Relaxed structures from a DFT study of interstitial Pt in As2Te3 (C2/m)

They can include metastable forms and reference structures, such as a clean host or a free molecule. Learned potentials proposed many of the starting structures, and made any amorphous part.

A periodic cell (As40PtTe60, charge +1, net moment 1 μB), relaxed in r2SCAN+rVV10:
101
Lattice="-14.6132 0 -0.0479 -6.4507 10.0542 -9.9761 -6.4507 -10.0542 -9.9761" pbc="T T T"
Te -14.797 0.009 -19.674
As -17.365 -0.044 -18.64
Te -19.966 0.013 -17.153
Te -12.646 -1.996 -17.142
Te -12.63 2.044 -17.126
Te -16.45 -2.009 -16.683
Te -23.731 0.009 -16.706
Te -16.421 2.012 -16.64
As -18.888 -1.999 -15.654
As -11.556 -4.005 -15.632
As -11.56 0.014 -15.637
As -18.873 2.012 -15.649
As -11.566 4.059 -15.608
As -15.107 3.998 -14.476
As -15.083 -4.031 -14.435
As -22.384 -2.018 -14.411
As -15.083 -0.005 -14.431
As -22.372 1.968 -14.387
Te -10.228 -6.028 -13.385
Te -17.527 -4.018 -13.427
Te -10.22 -2.009 -13.373
Te -17.524 0.002 -13.418
Te -10.218 2.007 -13.358
Te -17.521 4.029 -13.407
Te -10.343 6.04 -13.334
Te -21.321 4.046 -12.958
Te -14.024 -6.039 -12.927
Te -21.32 -4.021 -12.896
Te -14.025 -2.019 -12.897
Te -21.311 -0.023 -12.882
Te -14.022 2 -12.925
Te -14.038 6.02 -12.92
As -16.62 -6.065 -11.516
As -16.593 -2.017 -11.512
As -16.615 2.022 -11.508
As -16.572 6.023 -11.496
As -9.081 8.04 -11.461
As -9.353 -8.067 -11.45
As -9.334 -4.044 -11.438
As -9.333 -0.003 -11.431
As -9.345 4.02 -11.438
Te -19.201 -6.123 -10.494
Te -19.184 -2.015 -10.463
Te -19.194 2.091 -10.481
Te -11.863 -8.04 -10.36
Te -19.159 6.032 -10.402
Te -11.855 8.048 -10.36
Te -11.859 -4.02 -10.337
Te -11.859 0 -10.34
Te -11.861 4.017 -10.348
Te -15.645 -8.042 -9.763
Te -15.694 -4.038 -9.76
Te -15.685 0.002 -9.757
Te -15.64 4.02 -9.75
Te -8.358 -6.062 -9.732
Te -8.358 -2.026 -9.696
Te -8.352 2.032 -9.72
Te -8.343 6.033 -9.693
Te -15.627 8.044 -9.738
As -18.276 -4.08 -8.812
As -18.271 0.065 -8.803
As -18.202 -8.112 -8.732
As -18.191 4.119 -8.724
As -10.909 6.101 -8.662
As -10.883 -6.035 -8.62
As -10.88 -1.994 -8.638
As -10.879 2.04 -8.615
As -18.152 8.059 -8.645
Te -13.497 -6.02 -7.17
Te -6.235 -4.041 -7.152
Te -6.226 0.026 -7.162
Te -13.485 2.013 -7.152
Te -13.513 6.036 -7.165
Te -13.51 -2.003 -7.079
Te -6.171 4.013 -7.143
Te -17.416 -2.019 -6.971
Te -17.257 -6.017 -6.703
Te -9.964 -4.029 -6.673
Te -9.95 0.002 -6.676
Te -17.257 1.997 -6.714
Te -9.964 4.022 -6.676
Te -17.278 6.037 -6.732
As -5.16 -2.009 -5.666
As -12.406 4.043 -5.661
As -12.389 -4.037 -5.638
As -12.366 0.029 -5.63
As -5.116 1.997 -5.635
Pt -15.552 -2.042 -5.124
As -16.221 -4.334 -4.656
As -16.229 0.273 -4.668
As -8.649 -2.023 -4.469
As -8.653 2.013 -4.499
As -15.932 4.046 -4.438
Te -11.088 -2.018 -3.405
Te -3.901 -0.012 -3.361
Te -11.074 1.998 -3.447
Te -14.884 1.962 -3.017
Te -7.59 -0.008 -2.944
Te -14.657 -1.98 -2.676
As -10.122 -0.023 -1.516
Te -12.711 0.019 -0.42

A periodic cell (As40PtTe60, charge +1, net moment 1 μB), relaxed in r2SCAN+rVV10:
101
Lattice="-14.6132 0 -0.0479 -6.4507 10.0542 -9.9761 -6.4507 -10.0542 -9.9761" pbc="T T T"
Te -14.802 -0.018 -19.645
As -17.344 0.013 -18.545
Te -12.694 2.083 -17.209
Te -19.949 0.02 -17.144
Te -12.641 -1.953 -17.024
Te -16.396 1.979 -16.652
Te -16.445 -2.041 -16.632
Te -23.748 0.076 -16.59
As -11.667 0.138 -15.676
As -18.912 -2.004 -15.642
As -18.833 2.023 -15.627
As -11.576 4.017 -15.636
As -11.478 -3.762 -15.35
As -22.073 -2.385 -14.834
As -15.217 -4.069 -14.414
As -15.119 -0.015 -14.397
As -15.067 4.009 -14.385
As -22.051 2.275 -14.304
Pt -23.416 -0.649 -13.853
Te -17.659 -4.065 -13.372
Te -17.575 0.016 -13.409
Te -9.948 1.948 -13.384
Te -17.504 4.011 -13.374
Te -10.303 -6.118 -13.336
Te -10.877 -2.088 -13.308
Te -10.165 5.968 -13.322
Te -21.395 -4.171 -12.968
Te -14.082 -6.056 -12.913
Te -21.034 0.28 -12.9
Te -13.998 1.967 -12.885
Te -13.991 5.997 -12.869
Te -14.226 -2.074 -12.823
Te -21.163 4.262 -12.778
As -16.653 -6.059 -11.478
As -9.449 -4.111 -11.54
As -16.733 -2.034 -11.473
As -9.336 -8.087 -11.384
As -16.573 2.009 -11.44
As -16.609 6.007 -11.392
As -9.356 8.062 -11.415
As -8.959 -0.012 -11.264
As -9.221 4.093 -11.305
Te -19.206 -6.068 -10.395
Te -19.29 -1.993 -10.351
Te -11.655 -0.019 -10.441
Te -19.138 2.066 -10.356
Te -11.871 -8.074 -10.318
Te -11.913 -4.075 -10.31
Te -11.769 3.983 -10.335
Te -19.138 6.068 -10.303
Te -11.866 8.022 -10.32
Te -8.388 -6.009 -9.763
Te -15.675 -8.038 -9.728
Te -15.719 -4.026 -9.748
Te -8.291 -2.134 -9.689
Te -15.673 -0.065 -9.734
Te -15.656 3.974 -9.692
Te -15.653 8.038 -9.674
Te -8.327 6.085 -9.635
Te -8.182 2.086 -9.49
As -18.191 -7.965 -8.661
As -10.835 -2.031 -8.661
As -10.901 -6.033 -8.613
As -18.24 -4.022 -8.647
As -18.204 -0.072 -8.645
As -10.811 1.987 -8.586
As -18.276 3.95 -8.639
As -10.885 6.054 -8.582
As -18.175 8.118 -8.604
Te -6.317 3.901 -7.264
Te -13.475 -6.026 -7.177
Te -13.477 -2.027 -7.205
Te -6.243 -0.113 -7.164
Te -13.474 1.954 -7.224
Te -13.487 6.009 -7.201
Te -6.241 -4.052 -7.098
Te -17.312 -6.002 -6.763
Te -9.955 -4.061 -6.665
Te -17.325 -2.052 -6.732
Te -9.963 -0.063 -6.651
Te -17.375 1.98 -6.667
Te -10.002 3.987 -6.625
Te -17.216 6.127 -6.464
As -12.403 -4.006 -5.675
As -12.417 -0.035 -5.677
As -5.276 1.985 -5.745
As -12.465 3.979 -5.67
As -5.139 -2.036 -5.614
As -16.025 3.863 -4.472
As -15.864 -3.951 -4.381
As -8.647 -2.069 -4.411
As -15.993 -0.029 -4.446
As -8.688 1.958 -4.443
Te -11.082 -2.049 -3.391
Te -3.82 -0.038 -3.366
Te -11.121 1.957 -3.394
Te -14.864 -1.946 -2.906
Te -7.593 -0.034 -2.913
Te -14.902 1.939 -2.939
As -10.181 -0.031 -1.481
Te -12.708 -0.043 -0.369

A periodic cell (As20PtTe30), relaxed in r2SCAN+rVV10:
51
Lattice="-0.8559 0 9.9521 7.3066 -10.0542 0.0239 7.3066 10.0542 0.0239" pbc="T T T"
Te 12.834 -0.078 0.343
Te 5.322 6.048 0.319
Te 5.401 -1.922 0.375
Te 5.322 1.9 0.389
Te 5.538 -5.82 0.558
As 10.027 -4.125 1.35
As 10.238 4.092 1.251
As 10.37 0.107 1.429
As 2.763 1.933 1.418
As 2.879 -1.996 1.458
Te 7.383 3.983 2.474
Te 7.425 7.972 2.598
Te 7.352 -8.094 2.698
Te 7.448 -3.935 2.768
Te 7.584 0.005 2.953
Te 3.548 -4.058 3.424
Te 3.518 -0.048 3.375
Te 11.033 2.073 3.432
Te 3.562 3.967 3.39
Te 11.169 -1.97 3.583
As 8.342 -5.988 4.138
As 8.459 2.189 4.143
As 8.313 5.93 4.08
As 0.98 -0.047 4.182
As 8.733 -1.785 4.625
As 12.717 -0.459 5.179
As 5.106 -1.98 5.653
As 5.163 2.042 5.739
As 5.211 5.865 5.747
As 5.654 -5.818 5.793
Pt 11.406 1.34 6.088
Te 9.994 -4.11 6.618
Te 2.672 -2.096 6.625
Te 2.673 2.035 6.589
Te 10.414 3.914 6.555
Te 9.342 -0.07 6.766
Te 6.545 -7.932 7.067
Te 6.158 7.931 7.09
Te 6.408 -3.732 7.246
Te 6.005 0.004 7.24
Te 6.258 3.927 7.298
As 10.628 -2.058 8.38
As 3.37 0.015 8.441
As 3.758 -3.919 8.655
As 11.4 2.089 8.666
As 3.664 3.97 8.715
Te 8.71 1.956 9.479
Te 8.461 6.014 9.528
Te 8.342 -6.047 9.646
Te 0.889 -0.043 9.632
Te 8.3 -1.994 9.734

A periodic cell (As20PtTe30), relaxed in r2SCAN+rVV10:
51
Lattice="-0.8559 0 9.9521 7.3066 -10.0542 0.0239 7.3066 10.0542 0.0239" pbc="T T T"
Te 5.57 6.133 0.249
Te 12.732 0.189 0.273
Te 5.403 1.974 0.391
Te 5.253 -5.941 0.47
Te 5.312 -2.056 0.471
As 10.411 -3.867 1.344
As 10.221 0.056 1.258
As 2.838 1.939 1.288
As 10.035 4.045 1.495
As 2.722 -2.069 1.59
Te 7.374 8.541 2.633
Te 7.502 -0.143 2.685
Te 7.262 3.819 2.692
Te 7.551 -7.8 2.821
Te 7.616 -3.968 2.817
Te 11.167 -1.882 3.362
Te 3.682 0.038 3.388
Te 10.86 2.075 3.364
Te 3.849 4.005 3.432
Te 3.207 -3.936 3.506
As 1.204 0.253 4.239
As 8.363 1.874 4.16
As 8.638 -5.89 4.321
As 8.636 -2.001 4.276
As 8.088 5.564 4.524
Pt 6.244 7.124 4.451
As 4.88 5.429 5.474
As 5.331 -5.922 5.809
As 5.318 -2.014 5.8
As 12.826 0.285 5.803
As 5.327 1.813 5.804
Te 10.288 0.122 6.519
Te 2.812 -1.955 6.609
Te 10.12 4.119 6.564
Te 9.981 -3.962 6.669
Te 2.858 2.002 6.656
Te 6.423 8.222 7.032
Te 6.356 3.89 7.146
Te 6.276 -3.976 7.345
Te 6.376 -7.801 7.394
Te 6.343 -0.11 7.356
As 11.168 -1.921 8.385
As 10.879 2.123 8.533
As 3.563 -0.137 8.614
As 3.673 3.923 8.619
As 3.484 -3.965 8.678
Te 1.009 0.076 9.529
Te 8.34 2.057 9.515
Te 8.557 -2.015 9.553
Te 8.259 6.127 9.647
Te 8.472 -5.962 9.651

A periodic cell (As20PtTe30, net moment 2 μB), relaxed in r2SCAN+rVV10:
51
Lattice="-0.8559 0 9.9521 7.3066 -10.0542 0.0239 7.3066 10.0542 0.0239" pbc="T T T"
Te 12.769 0.155 0.299
Te 5.547 6.115 0.289
Te 5.361 1.953 0.387
Te 5.268 -5.917 0.494
Te 5.258 -2.012 0.46
As 10.371 -3.893 1.332
As 10.28 0.069 1.313
As 2.782 1.997 1.258
As 10.027 4.07 1.482
As 2.692 -2.021 1.625
Te 7.529 -0.172 2.682
Te 7.257 3.8 2.653
Te 7.353 8.57 2.736
Te 7.499 -7.821 2.8
Te 7.563 -3.926 2.765
Te 3.75 3.974 3.235
Te 11.167 -1.93 3.39
Te 3.667 0.063 3.367
Te 10.859 2.065 3.377
Te 3.188 -3.944 3.505
As 8.347 1.869 4.134
As 8.591 -5.885 4.227
As 8.636 -2.038 4.289
As 1.223 0.304 4.292
Pt 6.189 7 4.468
As 8.091 5.482 4.552
As 4.881 5.238 5.498
As 5.334 -5.897 5.829
As 5.364 -1.994 5.814
As 12.836 0.339 5.775
As 5.458 1.884 5.906
Te 2.834 -1.974 6.549
Te 10.31 0.132 6.531
Te 2.935 2.052 6.588
Te 10.119 4.076 6.592
Te 10.02 -3.962 6.651
Te 6.507 8.265 6.924
Te 6.406 -7.796 7.374
Te 6.279 -3.961 7.374
Te 6.38 -0.105 7.402
Te 6.432 3.908 7.356
As 11.099 -1.914 8.338
As 3.493 -0.113 8.55
As 10.915 2.123 8.581
As 3.475 -3.942 8.692
As 3.717 3.966 8.667
Te 8.579 -1.972 9.507
Te 0.949 0.039 9.455
Te 8.372 2.031 9.543
Te 8.464 -5.945 9.624
Te 8.244 6.119 9.672

A periodic cell (As40PtTe60), relaxed in r2SCAN+rVV10:
101
Lattice="-14.6132 0 -0.0479 -6.4507 10.0542 -9.9761 -6.4507 -10.0542 -9.9761" pbc="T T T"
Te -14.795 0.011 -19.696
As -17.329 -0.022 -18.633
Te -12.677 -2.018 -17.17
Te -19.959 -0.078 -17.173
Te -12.671 2.005 -17.119
Te -16.397 -2 -16.659
Te -23.764 -0.058 -16.709
Te -16.481 1.993 -16.645
As -18.843 -2.032 -15.654
As -11.591 -0.028 -15.652
As -11.609 -4.018 -15.646
As -18.927 1.877 -15.646
As -11.596 3.979 -15.573
As -15.084 -4.028 -14.39
As -22.405 -2.087 -14.367
As -15.097 -0.024 -14.384
As -22.413 1.774 -14.41
As -15.107 3.98 -14.392
Te -10.257 -6.006 -13.358
Te -17.51 -4.002 -13.359
Te -17.532 -0.021 -13.37
Te -17.544 3.977 -13.381
Te -10.283 5.989 -13.362
Te -10.248 -2.028 -13.323
Te -10.228 1.916 -13.33
Te -21.317 3.803 -12.953
Te -14.011 -6.038 -12.905
Te -14.004 -1.989 -12.866
Te -21.303 -0.131 -12.87
Te -14.033 2.008 -12.878
Te -14.043 6.009 -12.9
Te -21.326 -4.032 -12.838
As -16.643 1.991 -11.463
As -16.649 5.999 -11.486
As -9.192 8.03 -11.513
As -9.374 -8.008 -11.388
As -16.616 -6.056 -11.446
As -16.599 -2.011 -11.422
As -9.344 -0.092 -11.353
As -9.317 3.919 -11.415
As -9.374 -4.016 -11.337
Te -19.159 -6.04 -10.371
Te -19.189 1.993 -10.383
Te -19.195 6.015 -10.413
Te -11.814 8.03 -10.382
Te -11.899 -8.068 -10.349
Te -11.909 -3.998 -10.3
Te -19.145 -2.048 -10.319
Te -11.866 0.049 -10.343
Te -11.833 4.029 -10.335
Te -8.307 6.02 -9.751
Te -15.676 -8.079 -9.738
Te -15.64 -4.02 -9.686
Te -15.676 0.061 -9.738
Te -8.355 1.981 -9.665
Te -15.675 4.022 -9.733
Te -15.673 8.008 -9.745
Te -8.44 -6.009 -9.592
Te -8.367 -2.059 -9.617
As -18.236 -8.166 -8.764
As -10.837 6.087 -8.68
As -18.204 7.991 -8.675
As -18.164 -3.998 -8.622
As -18.215 0.063 -8.634
As -10.883 2.042 -8.598
As -18.206 4.036 -8.642
As -10.982 -6.036 -8.542
As -10.953 -2.049 -8.498
Te -13.598 -1.566 -7.41
Te -6.212 4.015 -7.15
Te -13.475 6.055 -7.176
Te -13.631 -6.21 -7.143
Te -6.188 -4.034 -7.059
Te -6.172 -0.018 -7.081
Te -13.473 2.174 -7.131
Te -17.29 -6.176 -6.658
Te -17.228 -2.008 -6.694
Te -17.301 2.041 -6.72
Te -17.333 6.033 -6.744
Te -10.338 -4 -6.572
Te -9.99 0.035 -6.646
Te -9.911 4.057 -6.64
As -12.456 0.16 -5.69
Pt -14.73 -2.929 -5.565
As -5.065 -2.035 -5.561
As -5.101 2.033 -5.61
As -12.357 4.126 -5.632
As -12.778 -4.366 -5.4
As -16.192 -4.63 -4.663
As -8.668 -2.038 -4.456
As -8.674 2.023 -4.471
As -15.847 0.133 -4.356
As -15.948 4.056 -4.378
Te -11.1 -2.005 -3.414
Te -3.725 0.035 -3.382
Te -11.079 2.033 -3.397
Te -14.784 -1.871 -2.968
Te -7.595 -0.039 -2.958
Te -14.866 2.132 -2.838
As -10.163 -0.07 -1.546
Te -12.741 -0.023 -0.466

A periodic cell (As20PtTe30, charge +4), relaxed in r2SCAN+rVV10:
51
Lattice="-0.8559 0 9.9521 7.3066 -10.0542 0.0239 7.3066 10.0542 0.0239" pbc="T T T"
Te 5.471 -6.059 0.368
Te 5.468 -1.98 0.376
Te 12.648 0.025 0.38
Te 5.343 1.991 0.358
Te 5.343 6.031 0.518
As 9.963 -4.017 1.134
As 2.995 -2.079 1.417
As 9.996 0.179 1.385
As 2.683 1.837 1.359
As 10.307 4.09 1.442
Te 7.497 -8.06 2.834
Te 7.526 -4.024 2.849
Te 7.494 0.022 2.844
Te 7.609 4.247 2.911
Te 7.605 7.816 2.915
Te 11.118 -1.935 3.278
Te 3.816 3.93 3.263
Pt 5.465 6.026 3.265
Te 3.954 -4.023 3.373
Te 3.63 0.056 3.415
Te 10.935 1.949 3.443
As 1.131 0.063 4.303
As 8.433 1.956 4.33
As 8.718 -5.85 4.389
As 8.712 -2.195 4.383
As 8.899 6.032 4.511
As 12.465 0.028 5.643
As 5.154 1.983 5.62
As 5.271 -6.022 5.671
As 5.284 -2.021 5.675
As 5.102 6.025 5.723
Te 9.729 -4.021 6.352
Te 2.819 -2.008 6.603
Te 10.115 4.018 6.631
Te 10.017 -0.017 6.687
Te 2.708 2.021 6.666
Te 6.237 8.024 7.047
Te 6.323 -4.026 7.131
Te 6.238 4.027 7.055
Te 6.211 -8.065 7.168
Te 6.214 0.024 7.171
As 3.643 -4.016 8.516
As 10.835 -1.778 8.633
As 3.67 -0.028 8.578
As 10.973 2.043 8.597
As 3.524 3.789 8.612
Te 8.293 -1.953 9.55
Te 8.29 -6.097 9.553
Te 1.051 -0.142 9.609
Te 8.359 2.147 9.636
Te 8.475 6.03 9.669

A periodic cell (As20PtTe30, charge +1, net moment 1 μB), relaxed in r2SCAN+rVV10:
51
Lattice="-0.8559 0 9.9521 7.3066 -10.0542 0.0239 7.3066 10.0542 0.0239" pbc="T T T"
Te 5.426 -6.03 0.283
Te 12.713 -0.049 0.319
Te 5.428 -1.967 0.364
Te 5.336 2.041 0.454
Te 5.36 5.993 0.575
As 10.041 -4.091 1.335
As 10.216 -0.043 1.365
As 2.782 2.006 1.393
As 10.26 4.083 1.361
As 2.96 -1.967 1.462
Te 7.26 -8.088 2.542
Te 7.278 -3.993 2.511
Te 7.409 0.029 2.718
Te 7.562 4.157 2.92
Te 7.484 7.92 2.884
Pt 5.514 5.925 3.313
Te 3.883 -3.976 3.378
Te 10.874 -2.097 3.398
Te 3.372 4.052 3.447
Te 3.516 0.105 3.459
Te 10.981 1.925 3.488
As 8.075 -6.029 4.06
As 8.267 -2.071 4.115
As 0.985 0.092 4.164
As 8.481 1.941 4.287
As 8.804 6.031 4.438
As 12.494 0.055 5.633
As 5.181 -5.998 5.652
As 5.336 -1.977 5.768
As 5.359 5.977 5.789
As 5.472 1.989 5.866
Te 10.128 -4.058 6.519
Te 2.829 -1.937 6.601
Te 10.065 -0.065 6.633
Te 2.941 2.052 6.617
Te 10.024 4.05 6.613
Te 6.217 -8.037 7.109
Te 6.321 8.074 7.122
Te 6.267 -4.027 7.176
Te 6.353 -0.039 7.376
Te 6.442 4 7.357
As 10.846 -2.008 8.416
As 3.561 -3.962 8.472
As 3.618 0.053 8.616
As 10.939 1.979 8.597
As 3.611 3.943 8.572
Te 8.366 -6.066 9.525
Te 8.367 -2.026 9.559
Te 1.064 -0.038 9.599
Te 8.377 2.049 9.656
Te 8.406 6.072 9.699

A periodic cell (As40PtTe60, charge +4), relaxed in r2SCAN+rVV10:
101
Lattice="-14.6132 0 -0.0479 -6.4507 10.0542 -9.9761 -6.4507 -10.0542 -9.9761" pbc="T T T"
Te -14.817 0.002 -19.616
As -17.376 -0.016 -18.565
Te -12.671 -2.03 -17.098
Te -19.947 -0.032 -17.086
Te -12.631 1.978 -17.145
Te -23.739 -0.024 -16.672
Te -16.42 -2.03 -16.594
Te -16.412 1.998 -16.608
As -11.531 3.963 -15.683
As -11.584 -4.037 -15.589
As -18.879 -2.032 -15.589
As -11.59 -0.039 -15.606
As -18.834 1.953 -15.544
As -15.138 -4.039 -14.503
As -15.129 0.024 -14.44
As -22.377 2.021 -14.38
As -15.083 4.008 -14.397
As -22.436 -1.979 -14.304
Te -10.278 -6.081 -13.366
Te -17.525 -4.048 -13.36
Te -10.289 -2.004 -13.372
Te -17.55 -0.025 -13.376
Te -17.542 4.007 -13.392
Te -10.228 2.006 -13.311
Te -10.204 6.018 -13.303
Te -14.082 -6.057 -12.885
Te -14.09 -2.02 -12.889
Te -14.016 2.005 -12.899
Te -21.291 4.01 -12.89
Te -14.014 6.016 -12.872
Te -21.311 -4.039 -12.788
Te -21.334 0.004 -12.843
As -16.548 -6.017 -11.498
As -16.566 -2.076 -11.518
As -16.604 6.026 -11.467
As -9.38 -8.198 -11.426
As -9.545 -4.045 -11.44
As -9.366 0.106 -11.441
As -16.588 1.996 -11.421
As -9.303 4.062 -11.359
As -9.304 7.972 -11.344
Te -19.147 1.977 -10.371
Te -19.165 6.022 -10.393
Te -11.892 -8.088 -10.3
Te -19.184 -5.979 -10.32
Te -11.952 -4.041 -10.273
Te -19.187 -2.101 -10.319
Te -11.892 0.004 -10.311
Te -11.845 4.013 -10.312
Te -11.85 8.009 -10.301
Pt -21.061 -4.037 -10.029
Te -15.621 -8.082 -9.695
Te -8.324 -5.972 -9.686
Te -15.557 -4.03 -9.729
Te -8.325 -2.094 -9.69
Te -15.621 0.014 -9.709
Te -8.365 1.971 -9.658
Te -15.663 4.024 -9.71
Te -15.663 8.014 -9.696
Te -8.345 6.013 -9.615
As -18.208 4.061 -8.667
As -18.147 -8.176 -8.568
As -17.965 -4.027 -8.567
As -18.132 0.128 -8.582
As -10.916 1.987 -8.598
As -18.206 7.976 -8.65
As -10.946 -5.998 -8.489
As -10.959 -2.054 -8.507
As -10.907 6.007 -8.542
Te -6.2 -4.031 -7.222
Te -6.192 0.007 -7.197
Te -13.421 -6.055 -7.115
Te -13.426 -2.016 -7.122
Te -13.504 2.006 -7.132
Te -6.223 4.016 -7.137
Te -13.497 6.012 -7.137
Te -17.299 2.006 -6.707
Te -17.309 6.015 -6.705
Te -17.225 -6.069 -6.634
Te -9.983 -4.03 -6.645
Te -17.236 -1.99 -6.641
Te -9.973 -0.021 -6.637
Te -9.972 3.995 -6.621
As -5.102 -1.965 -5.731
As -5.156 2.02 -5.654
As -12.399 0.034 -5.583
As -12.437 3.999 -5.626
As -12.37 -4.034 -5.503
As -15.929 -4.035 -4.419
As -8.622 -2.021 -4.406
As -15.906 -0.038 -4.381
As -8.659 1.946 -4.448
As -15.96 3.948 -4.298
Te -11.087 -2.018 -3.413
Te -11.083 1.999 -3.391
Te -3.762 -0.025 -3.323
Te -14.838 -2.033 -2.898
Te -7.554 -0.028 -2.9
Te -14.87 1.974 -2.836
As -10.143 -0.008 -1.432
Te -12.696 0.012 -0.375

A periodic cell (As40PtTe60), relaxed in r2SCAN+rVV10:
101
Lattice="-14.6132 0 -0.0479 -6.4507 10.0542 -9.9761 -6.4507 -10.0542 -9.9761" pbc="T T T"
Te -14.792 -0.002 -19.633
As -17.358 -0.061 -18.621
Te -12.653 -2.005 -17.097
Te -19.965 0.005 -17.103
Te -12.642 2.007 -17.087
Te -23.731 0.002 -16.657
Te -16.432 -2.009 -16.64
Te -16.405 1.996 -16.599
As -11.565 -4.01 -15.593
As -18.878 -2.012 -15.615
As -11.569 -0.004 -15.593
As -18.86 1.999 -15.594
As -11.554 4.031 -15.571
As -15.071 -4.025 -14.388
As -22.376 -2.011 -14.376
As -15.072 -0.006 -14.391
As -15.103 3.999 -14.444
As -22.328 1.985 -14.34
Te -17.522 -4.022 -13.384
Te -17.521 -0.004 -13.38
Te -17.528 4.025 -13.378
Te -10.199 -6.024 -13.341
Te -10.214 -2.008 -13.337
Te -10.191 2.003 -13.336
Te -10.263 6.023 -13.336
Te -14.012 -6.037 -12.881
Te -14.006 -2.014 -12.851
Te -14.009 2.003 -12.885
Te -21.291 4.024 -12.866
Te -14.027 6.022 -12.893
Te -21.301 -4.002 -12.842
Te -21.299 -0.026 -12.836
As -16.617 -6.053 -11.457
As -16.615 2.025 -11.458
As -16.582 6.035 -11.453
As -9.059 8.045 -11.456
As -9.323 -8.062 -11.421
As -9.324 -4.033 -11.386
As -16.609 -2.013 -11.446
As -9.324 0.01 -11.385
As -9.317 4.038 -11.419
Te -19.188 -6.098 -10.433
Te -19.178 -2.017 -10.396
Te -19.183 2.072 -10.429
Te -19.152 6.028 -10.354
Te -11.85 -8.043 -10.336
Te -11.844 -4.028 -10.293
Te -11.844 0.002 -10.293
Te -11.845 4.018 -10.331
Te -11.852 8.04 -10.337
Te -15.647 -8.041 -9.701
Te -8.343 -6.049 -9.667
Te -15.681 -4.032 -9.697
Te -15.678 0.006 -9.702
Te -8.336 2.033 -9.667
Te -15.641 4.023 -9.702
Te -8.336 6.042 -9.656
Te -15.623 8.044 -9.686
Te -8.339 -2.009 -9.648
As -18.208 -8.103 -8.673
As -18.258 -4.094 -8.719
As -18.256 0.07 -8.724
As -18.197 4.088 -8.671
As -10.86 -6.065 -8.572
As -10.854 -2.009 -8.591
As -10.855 2.051 -8.57
As -10.897 6.099 -8.641
As -18.145 8.048 -8.603
Te -13.481 -6.028 -7.109
Te -6.215 -4.044 -7.101
Te -6.213 0.023 -7.106
Te -13.477 2.008 -7.105
Te -6.189 4.032 -7.114
Te -13.512 6.026 -7.126
Te -13.484 -2.013 -7.039
Te -17.394 -2.014 -6.884
Te -17.272 -6.048 -6.7
Te -17.273 2.023 -6.701
Te -17.277 6.036 -6.682
Te -9.925 -4.039 -6.63
Te -9.925 0.01 -6.629
Te -9.948 4.035 -6.624
As -12.351 -4.04 -5.586
As -5.135 -2.01 -5.601
As -12.351 0.022 -5.585
As -5.106 2.008 -5.601
As -12.401 4.038 -5.613
Pt -15.464 -2.02 -5.069
As -16.109 -4.336 -4.652
As -16.109 0.306 -4.657
As -8.647 2.017 -4.464
As -8.644 -2.017 -4.441
As -15.887 4.048 -4.377
Te -11.086 -2.012 -3.381
Te -3.81 0.004 -3.361
Te -11.075 2 -3.406
Te -7.577 -0.003 -2.912
Te -14.843 2.008 -2.909
Te -14.64 -2.006 -2.613
As -10.128 -0.008 -1.47
Te -12.701 0.001 -0.377

A periodic cell (As40PtTe60, charge +3, net moment 1 μB), relaxed in r2SCAN+rVV10:
101
Lattice="-14.6132 0 -0.0479 -6.4507 10.0542 -9.9761 -6.4507 -10.0542 -9.9761" pbc="T T T"
Te -14.801 0.007 -19.66
As -17.347 0.012 -18.535
Te -12.634 -2.013 -17.114
Te -19.921 0.014 -17.05
Te -12.693 2.012 -17.108
Te -23.759 0.029 -16.677
Te -16.387 -1.995 -16.637
Te -16.45 2.012 -16.545
As -11.565 -4.028 -15.579
As -18.806 -2.046 -15.557
As -11.593 0.013 -15.601
As -11.662 4.053 -15.584
As -18.869 1.956 -15.501
As -15.073 -4.003 -14.404
As -22.401 -1.994 -14.443
As -15.055 0.045 -14.408
As -22.424 2.009 -14.441
As -15.037 4.063 -14.396
Te -10.226 -6.024 -13.371
Te -17.523 -4.006 -13.405
Te -10.233 -2.001 -13.363
Te -10.214 6.038 -13.432
Te -17.499 -0.008 -13.343
Te -10.244 2.021 -13.348
Te -17.478 4.042 -13.35
Te -14.001 -6.003 -12.869
Te -21.322 -4.009 -12.943
Te -14.008 -1.987 -12.875
Te -21.337 -0.002 -12.92
Te -13.985 2.019 -12.859
Te -21.251 3.939 -12.882
Te -13.952 6.051 -12.868
As -16.605 -6.132 -11.455
As -9.3 -3.997 -11.484
As -9.322 -8.067 -11.439
As -16.602 -1.912 -11.446
As -9.327 0.045 -11.44
As -16.548 2.083 -11.412
As -9.319 4.02 -11.382
As -16.572 6.046 -11.412
As -9.315 8.061 -11.382
Te -19.192 -6.054 -10.443
Te -19.194 -1.987 -10.45
Te -19.155 2.054 -10.391
Te -19.129 6.027 -10.365
Te -11.847 -7.994 -10.301
Te -11.83 -3.994 -10.325
Te -11.845 -0.013 -10.297
Te -11.834 4.024 -10.315
Te -11.836 8.063 -10.32
Te -15.659 -8.026 -9.659
Te -8.331 -6.026 -9.702
Te -8.334 -1.983 -9.702
Te -15.65 0.027 -9.692
Te -8.338 2.031 -9.697
Te -15.615 4.043 -9.668
Te -8.332 6.04 -9.674
Te -15.621 8.053 -9.658
Te -15.675 -4.013 -9.515
As -18.351 -4.025 -8.809
As -18.248 -8.11 -8.709
As -10.802 -5.984 -8.663
As -18.24 0.084 -8.738
As -10.816 -2.004 -8.634
As -10.882 2.028 -8.56
As -18.175 4.052 -8.599
As -10.859 6.044 -8.573
As -18.188 8.028 -8.604
Te -6.261 -4.017 -7.132
Te -6.195 -0.034 -7.11
Te -13.458 2.024 -7.102
Te -6.167 4.007 -7.131
Te -13.463 6.046 -7.11
Te -13.508 -5.845 -7.046
Te -13.495 -2.092 -7.036
Te -17.353 -6.089 -6.709
Pt -15.563 -4.035 -6.737
Te -17.247 -1.944 -6.734
Te -17.283 1.971 -6.701
Te -9.936 4.045 -6.657
Te -17.286 6.04 -6.691
Te -9.831 -3.995 -6.599
Te -9.948 0.042 -6.59
As -5.105 -2.097 -5.611
As -12.389 0.073 -5.564
As -5.114 1.979 -5.614
As -12.365 4.07 -5.599
As -12.221 -3.979 -5.511
As -15.945 4.023 -4.468
As -8.577 -2.007 -4.424
As -15.933 0.021 -4.446
As -8.586 2.006 -4.431
As -15.817 -4.016 -4.268
Te -11.017 -1.979 -3.37
Te -3.766 0.004 -3.375
Te -11.032 2.044 -3.362
Te -14.783 -1.93 -2.895
Te -7.518 0.034 -2.884
Te -14.873 2.035 -2.93
As -10.087 -0.037 -1.419
Te -12.7 -0.036 -0.427
